Computed values

TiMoN (I4$_{1}$md, no. 109), +1.2% [100] uniaxial strain; GGA-PBE; mean atomic volume 12.2 Å³/atom
cubic STO (Pm$\bar{3}$m, no. 221); GGA-PBEsol (remark: doubtful); directionally averaged hole effective mass (harmonic mean) 1.125 mₑ
AuAg$_{2}$Sn (P$\bar{6}$m2, no. 187); MACE-MPA-0 (machine-learned potential) (remark: without LO-TO splitting); highest-frequency Γ mode without LO–TO splitting 137 cm⁻¹
Sn$_{2}$ZnF$_{6}$ (Immm, no. 71); HSE06@PBE; theoretical smallest valence-to-conduction band gap at the same k-point 4.545 eV
sodium scandium tetrafluoride (P$\bar{6}$, no. 174), +2% biaxial strain parallel to (11$\bar{2}$0), zero out-of-plane strain; GGA-PBEsol (remark: doubtful); directionally averaged hole effective mass (harmonic mean) 5.964 mₑ
TaNbN2 (Imm2); GGA-PBEsol; formation energy from the elements -1.34 eV/atom
TaW2O8 (Cmmm); PW91; DOS near E$_{F}$ (about ±0.4 eV) 0.140 states/eV per atom
InAl2N3 (Cm), +1.6% biaxial strain in the (100) plane; GGA-PBE; cell parameter a 11.94 Å; b-axis lattice constant 3.306 Å; length of lattice vector c 7.869 Å; density ρ 4.666 g/cm3; mean nearest-neighbour distance 1.955 Å; d$_{min}$(Al–first shell) 1.863 Å
Fe$_{2}$Co$_{3}$Ni$_{3}$ (R$\bar{3}$m, no. 166); PW91; magnetization M 1.55 μB per atom
Y$_{2}$ScInN$_{4}$ (R3m, no. 160); r²SCAN; mean atomic volume 13.3 Å³/atom
Be4TeO7 (F-43m), -1.5% biaxial strain in the (111) plane; PET-OMAD-S (machine-learned potential); total energy per atom referenced to zero strain 5.341 meV/atom; ⟨σ$_{∥}$⟩ (tension positive) -6.313 GPa
PdCo$_{3}$GeSi$_{3}$ (Pm, no. 6); GGA-PBEsol; theoretical E$_{gap}$ 0.00 eV
MgCdSe$_{2}$ (I$\bar{4}$2d, no. 122); PET-OMAD-S+D3(BJ) (machine-learned potential); mean atomic volume 26.2 Å³/atom
Bi$_{4}$PO$_{4}$Br (C2/m, no. 12); MACE-MPA-0 (machine-learned potential); frequency of the lowest Γ-point optical mode (negative values denote imaginary frequencies) -57.12 cm⁻¹
BiSbI6, sheet, -2% uniaxial strain along a shortest lattice vector; DFT-LDA; electron affinity χ 3.86 eV
PdPtS4O10 (P-1), on the lattice of PdPtSe4O10; HSE06@PBE; theoretical smallest valence-to-conduction band gap at the same k-point 2.485 eV
ZnGeN2 (R3m); PBE+D3; frequency of the lowest Γ-point optical mode (negative values denote imaginary frequencies) 117.2 cm⁻¹
K$_{2}$PtC$_{2}$ (P$\bar{3}$m1, no. 164), +2% biaxial strain parallel to (0001), zero out-of-plane strain; PBE0 (remark: doubtful: it includes the strain energy of another functional's geometry); total energy per atom referenced to zero strain 3.713 meV/atom
AlIn$_{3}$P$_{4}$ (Cm, no. 8); r²SCAN; average nearest-neighbor distance at the 4-coordinate P site 2.510 Å
vanadium dioxide (Pbca, no. 61), in the TiO$_{2}$ lattice; GGA-PBEsol; magnetization M 0.33 μB per atom
YPbAsI$_{2}$ (P$\bar{6}$m2, no. 187); optB88-vdW; mean atomic volume 45.2 Å³/atom
molybdenum triselenide (P2$_{1}$/m, no. 11); DFT-LDA; mean atomic volume 25.1 Å³/atom
PdNiGeSi (Pm, no. 6), +2.4% [100] uniaxial strain; r²SCAN (remark: doubtful: the k-mesh, or the interpolation on it, may be too coarse); total energy per atom referenced to zero strain 1.586 meV/atom; σ$_{uniaxial}$ (tensile > 0) 0.904 GPa
Y211 (Immm, no. 71); GGA-PBEsol; mean atomic volume 13.5 Å³/atom [lab value: BaY2CuO5 (Pnma): volume = 13.65 Å³/atom (diffraction)]
CuFe$_{2}$F$_{6}$ (P4$_{2}$/mnm, no. 136); PBE+U; formation energy from the elements -2.33 eV/atom
21R-silicon carbide (R3m, no. 160), under biaxial strain of -1.6% in the (0001) plane; GGA-PBEsol; (0001) out-of-plane strain 0.350 %
fcc copper; revPBE; mean atomic volume 12.2 Å³/atom [lab value: volume = 11.60 Å³/atom (diffraction)]
Ga6SbAs5 (P3m1), +1.5% biaxial strain in the (11-20) plane; SevenNet-l3i5 (machine-learned potential); mean atomic volume 25.2 Å³/atom
LaRh2InBi (I4mm); PET-OMat-S (machine-learned potential) (remark: without LO-TO splitting); highest-frequency Γ mode without LO–TO splitting 210 cm⁻¹
Zr$_{10}$AlPb$_{6}$Sn (P$\bar{3}$1m, no. 162), +0.75% [11$\bar{2}$0] uniaxial strain; r²SCAN; DOS near E$_{F}$ (about ±0.4 eV) 0.573 states/eV per atom; total energy per atom referenced to zero strain 0.650 meV/atom; σ$_{uniaxial}$ (tensile > 0) 1.223 GPa
Zn$_{3}$InGaO$_{6}$ (R3m, no. 160), +2% [0001] uniaxial strain; GGA-PBE; total energy per atom referenced to zero strain 2.473 meV/atom; σ$_{uniaxial}$ (tensile > 0) 3.442 GPa
cotunnite-type barium hydride; GGA-PBEsol (remark: without LO-TO splitting); highest-frequency Γ mode without LO–TO splitting 966 cm⁻¹